First-principles data

Pb3ZrTi2O9 (lead zirconium titanium oxide) in P4mm by SevenNet-0 (machine-learned potential) (remark: doubtful: it relaxed to a cell whose proportions differ from the given one's by over 8%) => atomic volume 14 Å³/atom
RbGaCuP2 (rubidium gallium copper phosphide) in P-4m2 by DFT (LDA) => E_f -0.2 eV/atom
AlB3N4 in Imm2, at 4.5 GPa by HSE06@PBE => calculated minimum direct band gap 3.933 eV
Al2MgCGe in P3m1, at 3 GPa by BLYP => DOS within ~0.2 eV of E_F 0.153 states/eV per atom
TaSi4C5 in P3m1 by GFN1-xTB (tight binding) => atomic volume 12 Å³/atom
WP (tungsten phosphide) in P-6m2 by DFT-PBEsol => mass density 12.49 g/cm³, average nearest-neighbor distance 2.448 angstrom, unit-cell parameter a 3.214 angstrom, length of lattice vector c 3.193 angstrom, average distance from the W site to its 6 nearest neighbors 2.448 angstrom; vs measured: WP (Pnma): density 12.4 g/cm³
BaCsClI2 in Pmmm by DFT-PBEsol (remark: doubtful) => directional harmonic mean hole mass ⟨1/m_h*⟩⁻¹ 0.796 m_e
HgCs2GeCl6 in Amm2 by DFT-r2SCAN => E_f -1.5 eV/atom
4H-SiC in P63mc, -3.6% biaxial strain in the (0001) plane, other dimensions held by DFT-r2SCAN => m_e* 0.34 m_e; vs measured: unstrained SiC (4H, P63mc): electron mass 0.36 m_e (300 K)
SnGeS2 in R3m by PET-OMAD-S (machine-learned potential) => E_f -0.4 eV/atom
beta-Sn, under biaxial strain of +2% in the (001) plane by GFN1-xTB (tight binding) => atomic volume 23 Å³/atom; vs measured: unstrained Sn (I41/amd): volume 27.05 Å³/atom (diffraction)
Zr2NO in R-3m by DFT-PBEsol => E_f -2.3 eV/atom
CaHfCd2Sn4 intermetallic in P4/mmm by DFT-PBEsol (remark: doubtful) => DOS within ~0.2 eV of E_F 0.467 states/eV per atom
L10 PdPt, under biaxial strain of -0.5% in the (001) plane by rVV10 => calculated E_gap 0.0 eV
NbTaAlYO8 in P2 by mBJ (remark: doubtful) => m_e* 4.93 m_e
WHfSbP in Imm2 by DFT-r2SCAN (remark: doubtful) => DOS within ~0.2 eV of E_F 0.145 states/eV per atom
Au2CuInSn4 in P2/m by DFT-r2SCAN => DOS within ~0.2 eV of E_F 0.401 states/eV per atom
In3NPAs in P3m1, under biaxial strain of +3% in the (0001) plane by DFT-PBE => atomic volume 25 Å³/atom
FeBiLaScO6 in R3, +0.75% [0001] uniaxial strain by DFT-r2SCAN (remark: not the ground state) => unit-cell parameter a 5.675 angstrom, length of lattice vector c 13.98 angstrom, mass density 6.960 g/cm³, average nearest-neighbor distance 2.083 angstrom, minimum first-shell distance around Sc 2.078 angstrom, maximum first-shell bond length around scandium 2.118 angstrom
fluorite HfO2 by DFT-PBE (remark: doubtful: it includes the strain energy of another functional's geometry) => E_f -3.5 eV/atom; vs measured: HfO2 (phase not stated): formation enthalpy -1147.7 kJ/mol, or -3.965 eV/atom
Ni3Sb2PBr in C2, +0.75% uniaxial strain along [100] by MACE-MPA-0 (machine-learned potential) => atomic volume 19 Å³/atom
Li4Cr3NiO8 (lithium chromium nickel oxide) in R-3m by DFT-PBEsol (remark: not the ground state) => maximum site-projected spin moment 2.578 μ_B
MgAl2TiO6 (magnesium aluminum titanium oxide) in P4/mmm by SCAN => calculated E_gap 0.6 eV
Hg2ClI in I4mm, under uniaxial strain of +3% in the [110] direction, other dimensions fixed by SevenNet-0+D3(BJ) (machine-learned potential) => ΔE vs. the undeformed cell 2.178 meV/atom, uniaxial stress (+ tensile, − compressive) 0.681 GPa